Compound, Symmetry, experiment, Method, Mean atomic volume [Å³ per atom]
Li3SiB2C2, P3m1, -, r2SCAN meta-GGA, 9.2
W4AlC5, P6_3/mmc, -, DFT (PBE), 10.3
MnCoP, P4/nmm, MnCoP (Pnma): volume = 11.63 Å³/atom (diffraction), r2SCAN+rVV10, 12.0
L12 Fe3Ni, -, -, r2SCAN meta-GGA, 11.7